First-principles data

We ran PBEsol on CuS (P6₃/mmc) (remark: without LO-TO splitting) and found that its highest-frequency Γ mode without LO–TO splitting is 274 cm^-1. When CuS (hexagonal covellite, P63/mmc) is measured, the highest zone-centre phonon is 474.6 cm⁻¹ (powder, nanostructure, Raman spectroscopy). We ran PBEsol on RbO3Br (R3m) and found that its elastic stiffness coefficient c44 is 14.21 GPa, its Hill-averaged Poisson ratio is 0.225, its aggregate compressional wave velocity VP is 3.058 km s⁻¹, its speed of sound (shear waves, polycrystal) is 1.821 km s⁻¹ and its elastic Debye temperature θD is 230.6 K. When fcc Ir (Fm-3m) is calculated with RPBE, the V/N is 14.7 Å3/atom. When it is measured, the volume is 14.15 Å³/atom (diffraction). When AuAg₂Pd (P6̄m2) is calculated with PBEsol, the mass per unit volume is 13.32 g/cm^3, the average nearest-neighbor distance is 2.810 Å, the unit-cell edge length a is 2.833 Å, the unit cell dimension c is 9.311 Å and the average Pd-site bond length (12 nearest neighbors) is 2.817 Å. When KYO₂ (R3̄m) is calculated with PBEsol (remark: without LO-TO splitting), the highest-frequency Γ mode without LO–TO splitting is 470 cm^-1. When alpha-Ti (P6₃/mmc) (at 6 gigapascals) is calculated with RPBE, the V/N is 17.0 Å3/atom. Experimentally, Ti (P63/mmc) at ambient pressure has a volume of 17.66 Å³/atom (diffraction). We ran PBE on HfZrTi2N4 (I-4m2) and found that its electronic DOS in a window of about ±0.2 eV centered on the Fermi energy is 0.406 states/eV per atom. We ran r2SCAN on ordered Ga₀.₂₅Al₀.₇₅Sb (I4̄2m) and found that its effective mass of electrons is 0.16 m_0.